First-principles data

cubic barium metastannate by r2SCAN0 => volume 14 Å^3/atom; vs observed: volume = 13.87 Å³/atom (diffraction)
InGa2As3 [Cc] by r2SCAN+rVV10 => volume 24 Å^3/atom